DFT results

formula & symmetry & theory & atomic volume [Å^3/atom] & lab value \\
\hline
MnYTe3 & P21/m & r²SCAN+rVV10 & 28.2 & - \\
MnNaCs2I6 & P-3m1 & r²SCAN+U+rVV10 & 40.4 & - \\
C15H12ClFN2O5 & P-1 & r²SCAN+rVV10 & 9.7 & - \\
URh6In & P4/mmm & r2SCAN & 15.5 & - \\
RuCr2V3 & P4/mmm & r2SCAN & 12.8 & - \\
MnCo2S4 & Imma & r2SCAN & 16.0 & - \\
Cs2PoCl6 & Fm-3m & r²SCAN+rVV10 & 31.8 & - \\
IrGaCa2O6 & P21/c & r2SCAN & 11.2 & - \\
In5Au3La2 & Cmc21 & r2SCAN & 24.0 & - \\
C6H11Cd2Cl5N2O3 & P-1 & r²SCAN+rVV10 & 12.6 & volume = 13.33 Å³/atom (296 K, diffraction) \\
TlMnICl2 & P21/m & r²SCAN+U+rVV10 & 31.6 & - \\
Rb2PbZnF6 & Fm-3m & r2SCAN & 17.4 & - \\